DFT results

The point defect Bi_Sn in SnGe2O6 (C2/c, #15) (sublattice concentration 1/4) was studied in r²SCAN+D3(BJ), where its net magnetic moment of the simulation cell (spin only) equals 1 μ_B and its max. atomic spin moment ms equals 0.185 μ_B.

The point defect S_N (next to 2 Hf and 4 Ti) in Hf3TiC2N2 (P4mm, #99) (sublattice concentration 1/8) was studied in AM05, where its N(E) within ~0.4 eV of EF equals 0.212 states/eV per atom.

Within PBE0@PBE, a sheet of orthorhombic GeS (Pnma, #62) (thickness of 3 layers) is found to have an ionization energy of 5.58 eV. In experiments on GeS (orthorhombic layered, Pnma), the ionisation energy is 5.74 eV (XPS).

Within DFT (PBEsol), a CuPt-ordered Ga2PAs(11-20) slab (9.7 Å thick layer) is found to have a theoretical smallest direct gap of 1.140 eV. In the lab, GaP0.5As0.5 (alloy, F-43m) shows a smallest direct gap of 2.04 eV (polycrystal, 1e+17 carriers per cm³, 300 K, electroreflectance).

Within PET-OMat-S (machine-learned potential), TiTaGe2Si2 (F222) is found to have a lowest ω_opt(Γ) (< 0 if imaginary) of 111.4 1/cm.

Within DFT-LDA, a LiAg3(100) slab (I4/mmm, #139) (3.9 Å thick layer) is found to have a surface energy σ of 1.14 J m-2.

Within DFT (PBEsol), wurtzite ZnTe (P63mc, #186) is found to have an average volume per atom of 28.0 A^3/atom. Experimentally, it has a volume of 27.59 Å³/atom (diffraction).

Within DFT (PBE), Suzuki-type Na6CdCl8 is found to have a formation energy of -1.72 eV atom⁻¹.

The (110) surface of FeNi3B2 (Fmm2) (5.4 Å film) was studied in DFT (PBEsol) (remark: not the ground state), where its workfunction equals 4.73 eV.

Within DFT (PBE), the (11-20) surface of CdHg2SeTe2 (P3m1) (4.6 Å film) is found to have an ionization energy of 5.27 eV.

Within PBE+D3, the point defect Mg_Al (site 1 of 2) in Ga2AlSb3 (P3m1, #156) (sublattice concentration 1/6) (remark: doubtful: it includes the strain energy of another functional's geometry) is found to have a ΔE_sub of 0.26 eV.

Within DFT (PBEsol), the (110) surface of Ti2HfCN2 (I4/mmm) (4.4 Å film) is found to have an average distance from each atom to its closest neighbor of 2.080 Å, a film thickness t from the outermost nuclear positions of 2.273 Å and a shortest interatomic distance of 2.025 Å.

a TaWSi4(010) slab (Cmmm, #65) (11.9 Å thick layer) was studied in DFT (PBEsol), where its theoretical band gap Eg equals 0.00 eV.

Within DFT (PBEsol), gamma′-AlNi3 (Pm-3m, #221) (remark: doubtful) is found to have a net magnetization of 0.17 μB/atom. Measurements on it find a saturation moment per atom of 0.0575 μB (L12).

HfTiO4 (P21212) was studied in DFT (PBEsol), where its unit-cell parameter a equals 4.705 Å, its cell length b equals 5.081 Å, its lattice parameter c equals 5.628 Å, its theoretical density equals 7.168 g cm⁻³, its average distance from each atom to its closest neighbor equals 1.960 Å and its shortest interatomic distance equals 1.898 Å. When HfTiO4 (Pbcn) is measured, the density is 7.21 g/cm³.

In3AlP2As2 (Pm) was studied in DFT (PBE), where its average volume per atom equals 26.4 A^3/atom.

Within DFT (PBEsol), a (110) film of Li2GaPTe (about 10 Å thick (on the ordered crystal's own axes), with Ag for the outermost Li) (remark: doubtful) is found to have a N(E) within ~0.2 eV of EF of 0.322 states/eV per atom.

Within DFT (PBE), a (11-20) film of WC (about 9 Å thick, with phosphorus in place of the outermost carbon) is found to have a N(E) within ~0.2 eV of EF of 0.535 states/eV per atom.

Within DFT (PBE), the point defect V_Ti⁰ in TiMoCoAl5 (P4/mmm, #123) (32-atom supercell, elemental reference states) is found to have a formation energy E_f of 2.17 eV.

The (001) surface of BiAsO4 (I41/a) (5.9 Å film) was studied in DFT (PBE), where its electron affinity (EA) equals 4.71 eV.

A sheet of HfZrS2Se2 (P2/m, #10) (thickness of 2 layers) was studied in DFT-LDA, where its direction-averaged hole mass mh (harmonic mean) equals 0.179 m_0.

Within DFT (PBEsol), MnFePdNi (P4mm, #99) is found to have an average volume per atom of 12.6 A^3/atom.

Within DFT (PBEsol), Ga2Al2AsP3 (Pm, #6) is found to have a GaAlAs2–GaAlP2 mixing energy (Pmc21 endmembers as reference) of 4.232 meV per atom.

an InAlN2(110) slab (I-42d, #122) (10.0 Å thick layer) was studied in DFT (PBEsol), where its electron affinity (EA) equals 4.37 eV.

Within DFT (PBE), the point defect F_O (next to 2 Al) in ScAlO3 (R32, #155) (16.7% F substitution) is found to have a unit-cell parameter a of 5.238 Å, a lattice parameter c of 13.54 Å, a mean distance between the dopant and its 2 nearest neighbours of 2.088 Å and a relative change in mean atomic volume of 3.818 %.

PbCd5SeS4Te (Cm, #8) was studied in DFT (PBEsol), where its formation energy equals -0.49 eV atom⁻¹.

a Si2CGe(100) slab (Pmn21, #31) (5.0 Å thick layer) was studied in SevenNet-0 (machine-learned potential), where its surface energy σ equals 0.86 J m-2.

Within PBE0@PBE, the (010) surface plane of alumotantite (AlTaO4) (5.6 Å thick layer) is found to have a theoretical band gap Eg of 7.07 eV.

Within DFT (PBEsol), the point defect Ta_Nb in a sheet of NbReS4 (16.7% Ta substitution) is found to have a height difference Δz between the highest and lowest atoms of 3.192 Å, a mean distance between the dopant and its 6 nearest neighbours of 2.434 Å and a per-atom area change ΔA/A0 of 0.029 %.

The (110) surface of IrCoAl2 (Fm-3m) (16.5 Å film) was studied in RPBE (remark: doubtful: it includes the strain energy of another functional's geometry), where its surface energy σ equals 1.69 J m-2.

Within DFT (PBEsol), the (111) surface of bcc Fe (Im-3m) (11.3 Å film) is found to have a net magnetization of 2.33 μB/atom.

TaNbCN (Pmm2, #25) was studied in DFT (PBE), where its bulk modulus K equals 301 GPa.